Simulation summary

chalcopyrite ZnSiAs2 [I-42d] by HSE06@PBE => theoretical E_gap 1.63 eV; vs expt.: band gap 1.7 eV
CuAlCl4 [No. 65] by HSE06 => theoretical E_gap 2.88 eV; vs expt.: CuAlCl4 (P-42c): optical gap 4.3 eV (powder, diffuse reflectance edge)
Cu3GaN [Pm-3m] by AM05 => theoretical E_gap 0.00 eV
Zn2HfSnO6 [No. 146], +1.6% biaxial strain in the (10-10) plane, other dimensions held by HSE06@PBE => theoretical E_gap 4.11 eV
γ-Li3PS4 by PBE+D3 => theoretical E_gap 2.78 eV
1T-SnS2 by GW (G0W0 from PBE) => theoretical E_gap 2.07 eV; vs expt.: band gap 2.22 eV (single crystal, n-type, grown by chlorine vapor transport)
Ba2CeZrO6 [P4/mmm] by LDA (VWN) => theoretical E_gap 2.33 eV
SnMgO2, sheet, -2% biaxial strain in its plane by HSE06@PBE => theoretical E_gap 2.92 eV
TiSiO4 [No. 216] by r2SCAN => theoretical E_gap 4.59 eV
HfNbTi2Si4 [No. 47], at 7.5 GPa by PBE => theoretical E_gap 0.00 eV
Na3TaNb2O9 [No. 38] by r2SCAN => theoretical E_gap 2.52 eV
γ-Y2Si2O7 [No. 14] by HSE06@PBE => theoretical E_gap 6.83 eV